Simulation summary

According to DFT (LDA), hexagonal Hf<sub>2</sub>Ru<sub>2</sub>AsP (P-6) (ε<sub>biax</sub> = -1% in the (0001) plane) has a unit-cell edge length a of 6.311 Å, a unit-cell parameter c of 7.746 Å, a density of 12.40 g/cm3, an average distance from each atom to its closest neighbor of 2.494 Å, a shortest P–X distance (X in the first shell) of 2.368 Å and a longest P bond length in the first coordination shell of 2.701 Å. At the DFT-PBE level, TaW2 (Fmmm) (+1.2% biaxial strain in the (001) plane) shows a unit-cell edge length a of 3.254 Å, a lattice constant b of 4.628 Å, a unit-cell parameter c of 13.47 Å, a density of 17.96 g/cm3, an average distance from each atom to its closest neighbor of 2.746 Å and a shortest W–X distance (X in the first shell) of 2.718 Å. At the DFT-PBEsol level, orthorhombic In<sub>2</sub>Ga<sub>2</sub>AlN<sub>5</sub> (Imm2) shows a unit-cell edge length a of 3.283 Å, a lattice constant b of 16.46 Å, a unit-cell parameter c of 4.688 Å, a density of 6.111 g/cm3, an average distance from each atom to its closest neighbor of 1.968 Å and a shortest Al–X distance (X in the first shell) of 1.895 Å. According to PBE+D3(BJ), trigonal TaNBr (P3m1) has a unit-cell edge length a of 3.252 Å, a unit-cell parameter c of 22.45 Å, a density of 8.879 g/cm3, an average distance from each atom to its closest neighbor of 2.271 Å, a shortest N–X distance (X in the first shell) of 1.707 Å and a longest N bond length in the first coordination shell of 2.066 Å. According to DFT-PBE, hexagonal titanium aluminide (P-6m2) (ε<sub>biax</sub> = +1% in the (0001) plane) has a unit-cell edge length a of 2.911 Å, a unit-cell parameter c of 4.615 Å, a density of 3.668 g/cm3, an average distance from each atom to its closest neighbor of 2.855 Å, a shortest Ti–X distance (X in the first shell) of 2.855 Å and a longest Ti bond length in the first coordination shell of 2.911 Å. As measured, unstrained TiAl (P4/mmm) has a density of 3.8 g/cm³ (stoichiometric binary). At the DFT-PBEsol level, orthorhombic TiVGe<sub>2</sub>Si<sub>2</sub> (F222) shows a unit-cell edge length a of 4.778 Å, a lattice constant b of 8.248 Å, a unit-cell parameter c of 8.542 Å, a density of 5.924 g/cm3, an average distance from each atom to its closest neighbor of 2.537 Å and a shortest Si–X distance (X in the first shell) of 2.533 Å. At the DFT-PBEsol level, tetragonal NbZrCN (P4/mmm) (external pressure of 12 GPa) shows a unit-cell edge length a of 3.130 Å, a unit-cell parameter c of 4.472 Å, a density of 7.965 g/cm3, an average distance from each atom to its closest neighbor of 2.213 Å, a shortest Zr–X distance (X in the first shell) of 2.213 Å and a longest Zr bond length in the first coordination shell of 2.236 Å. According to r2SCAN+D3(BJ), triclinic Ta<sub>2</sub>W<sub>2</sub>Se<sub>7</sub>Te (P1) (ε_[001] = +1.6%, uniaxial) has a unit-cell edge length a of 3.395 Å, a lattice constant b of 5.974 Å, a unit-cell parameter c of 13.53 Å, a density of 8.823 g/cm3, an average distance from each atom to its closest neighbor of 2.572 Å and a shortest Se–X distance (X in the first shell) of 2.546 Å. According to DFT-PBE, an ultrathin sheet of WMoS<sub>2</sub>Se<sub>2</sub> (uniaxial strain of +3.2% parallel to the shortest primitive vector) has a unit-cell edge length a of 3.352 Å, a lattice constant b of 5.585 Å, an average distance from each atom to its closest neighbor of 2.456 Å, a separation of the outermost nuclei along the surface normal of 3.354 Å, a shortest S–X distance (X in the first shell) of 2.408 Å and a longest S bond length in the first coordination shell of 2.440 Å. At the DFT-PBEsol level, theta-Al2Cu (I4/mcm) (at 3 GPa) shows a unit-cell edge length a of 5.945 Å, a unit-cell parameter c of 4.790 Å, a density of 4.611 g/cm3, an average distance from each atom to its closest neighbor of 2.490 Å, a shortest Cu–X distance (X in the first shell) of 2.395 Å and a longest Cu bond length in the first coordination shell of 2.537 Å. Experiment gives Al2Cu (θ, tetragonal, I4/mcm) at ambient pressure a density of 4.34 g/cm³. Experiment gives Al2Cu (C16, I4/mcm) at ambient pressure a = 6.06 Å. At the DFT-PBEsol level, cubic VTiO<sub>3</sub> (Pm-3m) (external pressure of 4 GPa) shows a unit-cell edge length a of 3.769 Å, a density of 4.555 g/cm3, an average distance from each atom to its closest neighbor of 2.040 Å and a V-site bond length averaged over the 12 nearest neighbours of 2.665 Å. At the DFT-PBEsol level, Sn5Si3 (P1) (-1.6% biaxial strain in the (001) plane) shows a unit-cell edge length a of 6.100 Å, a lattice constant b of 6.387 Å, a unit-cell parameter c of 6.528 Å, a density of 5.610 g/cm3, an average distance from each atom to its closest neighbor of 2.543 Å and a shortest Sn–X distance (X in the first shell) of 2.582 Å. At the DFT (r2SCAN) level, CoV2Se4 (C2/m) (+2% uniaxial strain along [100]) shows a unit-cell edge length a of 12.99 Å, a lattice constant b of 3.371 Å, a unit-cell parameter c of 6.119 Å, a density of 6.646 g/cm3, an average distance from each atom to its closest neighbor of 2.424 Å and a shortest Co–X distance (X in the first shell) of 2.407 Å. At the DFT (r2SCAN) level, CuAu-ordered Ga<sub>2</sub>AsSb (P-4m2) (ε<sub>biax</sub> = -2.4% in the (001) plane) shows a unit-cell edge length a of 4.075 Å, a unit-cell parameter c of 6.021 Å, a density of 5.583 g/cm3, an average distance from each atom to its closest neighbor of 2.504 Å, a shortest Ga–X distance (X in the first shell) of 2.473 Å and a longest Ga bond length in the first coordination shell of 2.597 Å. According to PBE+U, Sr3NiNb2O9 (P-3m1) has a unit-cell edge length a of 5.720 Å and a unit-cell parameter c of 7.029 Å. At the DFT-PBE level, Ta2Nb2CuAgAl10 (I4/mmm) (+2% biaxial strain in the (001) plane) shows a unit-cell edge length a of 5.592 Å, a unit-cell parameter c of 17.05 Å, a density of 6.162 g/cm3, an average distance from each atom to its closest neighbor of 2.779 Å, a shortest Nb–X distance (X in the first shell) of 2.796 Å and a longest Nb bond length in the first coordination shell of 2.970 Å. According to PBE+D3(BJ), AlBP2 (P-3m1) (at 1 GPa) has a unit-cell edge length a of 3.240 Å, a unit-cell parameter c of 12.43 Å, a density of 2.932 g/cm3, an average distance from each atom to its closest neighbor of 2.105 Å, a shortest B–X distance (X in the first shell) of 1.927 Å and a longest B bond length in the first coordination shell of 1.927 Å. According to DFT (r2SCAN), monoclinic AgCuPdSn (Pm) has a unit-cell edge length a of 5.034 Å, a lattice constant b of 4.520 Å, a unit-cell parameter c of 5.737 Å, a density of 10.09 g/cm3, an average distance from each atom to its closest neighbor of 2.748 Å and an interaxial angle β in the conventional cell of 90.23 degrees. According to DFT-PBE, Au2CuIn (P4/mmm) (+2% biaxial strain in the (001) plane) has a unit-cell edge length a of 4.304 Å, a unit-cell parameter c of 3.820 Å, a density of 13.43 g/cm3, an average distance from each atom to its closest neighbor of 2.877 Å, a shortest Cu–X distance (X in the first shell) of 2.877 Å and a longest Cu bond length in the first coordination shell of 3.044 Å. At the DFT-PBEsol level, ZrCrN2 (P4/mmm) shows a unit-cell edge length a of 3.110 Å, a unit-cell parameter c of 4.355 Å, a density of 6.751 g/cm3 and an average distance from each atom to its closest neighbor of 2.177 Å. According to DFT-PBE, K2PdF4 (I4/mmm) has a unit-cell edge length a of 4.387 Å, a unit-cell parameter c of 13.04 Å, a density of 3.448 g/cm3, an average distance from each atom to its closest neighbor of 2.271 Å, a shortest K–X distance (X in the first shell) of 2.597 Å and a longest K bond length in the first coordination shell of 3.115 Å. According to DFT-PBEsol, Cd3HgS3Se (Pm) has a unit-cell edge length a of 6.818 Å, a lattice constant b of 4.183 Å, a unit-cell parameter c of 7.241 Å, a density of 5.734 g/cm3, an average distance from each atom to its closest neighbor of 2.544 Å and an interaxial angle β in the conventional cell of 90.03 degrees. At the DFT-PBE level, zinc-blende GaAs (F-43m) shows a unit-cell edge length a of 5.747 Å, a density of 5.061 g/cm3, an average distance from each atom to its closest neighbor of 2.489 Å, a shortest As–X distance (X in the first shell) of 2.489 Å and a longest As bond length in the first coordination shell of 2.489 Å. Measurements on it find a = 5.653 Å (cubic zinc blende, XRD peak at bulk reference position) and a density of 5.3165 g/cm³ (300 K). According to PBE+U, rhombohedral Mn<sub>3</sub>PO<sub>7</sub> (R3m) has a unit-cell edge length a of 8.196 Å and a unit-cell parameter c of 6.969 Å.